Computed values

Task: estimate the DFT (LDA) result for Fe6GaSn (#123) (remark: doubtful: it includes the strain energy of another functional's geometry).
Answer: formation energy 0.0 eV/atom

Task: estimate the DFT (PBE) result for KLiH2Te2 (#6) (uniaxial strain ∥ [001]: +0.8%).
Answer: electron effective mass 0.53 m_e

Q: What does GFN1-xTB (tight binding) give for a sheet of WMoS4 (-0.75% biaxial strain in its plane)?
A: The electron effective mass is 0.52 m_e.

Task: estimate the RPBE result for TiSiO4 (#65) (uniaxial strain ∥ [100]: -1.5%).
Answer: energy relative to the unstrained cell 2.686 meV/atom and uniaxial stress, positive in tension -5.868 GPa

Q: What does SevenNet-l3i5+D3(BJ) (machine-learned potential) give for In2SeS (#187) ((0001) biaxial strain, ε = +0.8%)?
A: The energy relative to the unstrained cell is 1.011 meV/atom and the mean in-plane stress, positive in tension is 0.715 GPa.

Task: estimate the LDA (VWN) result for Ti4CN3 (#65) ((001) biaxial strain, ε = +2%).
Answer: density of states within about 0.2 eV of the Fermi level 0.373 states/eV per atom

Task: estimate the hybrid DFT (HSE06) result for B4N3As (Pmm2) (on the lattice of B4N3P) (remark: doubtful: the step to a band edge, which was taken from another method's bands, may not hold here).
Answer: computed smallest direct gap 1.170 eV

Task: estimate the DFT (PBEsol) result for HfTi2TaO8 (#65).
Answer: formation energy -3.2 eV/atom

In experiments on unstrained InN (P63mc), the volume is 15.39 Å³/atom (diffraction).
Task: estimate the GFN1-xTB (tight binding) result for wurtzite InN ((0001) biaxial strain, ε = +0.5%).
Answer: volume 18 Å³/atom

Task: estimate the DFT (PBE) result for Rb2SrPbBr6 (#14) (uniaxial strain ∥ [100]: -2.4%).
Answer: computed band gap 2.6 eV

Q: What does MACE-MPA-0 (machine-learned potential) give for ZrTi5 (P-6m2) (at 20 GPa)?
A: The volume is 16 Å³/atom.

Q: What does DFT (LDA) give for HgZn2S2Se (#156)?
A: The lowest optical phonon at the zone centre (negative if imaginary) is 32.39 cm⁻¹.

As measured, Sb (R-3m) has a longitudinal speed of sound of 3.4 km/s and a transverse speed of sound of 1800 m/s, or 1.8 km/s (295 K). As measured, Sb (rhombohedral, R-3m) has a Young's modulus of 78 GPa. As measured, Sb (trigonal, R-3m) has a shear modulus of 20 GPa. As measured, Sb (α-As type, R-3m) has a Poisson's ratio of 0.25.
Task: estimate the PBE+D3(BJ) result for Sb (#194).
Answer: shear modulus (Hill average) 21.44 GPa, Young's modulus (Hill average) 57.11 GPa, energy relative to the R-3m structure 135.8 meV/atom, Poisson's ratio (Hill average) 0.332, longitudinal speed of sound in a polycrystal 3.472 km/s and transverse speed of sound in a polycrystal 1.743 km/s

Task: estimate the SevenNet-l3i5+D3(BJ) (machine-learned potential) result for SnSiO4 (P2).
Answer: volume 15 Å³/atom

Task: estimate the DFT (PBE) result for SnGeSi14 (P-42m).
Answer: formation energy 0.0 eV/atom

Task: estimate the DFT (LDA) result for NbZrCN (#123) (uniaxial strain ∥ [100]: -1%).
Answer: volume 11 Å³/atom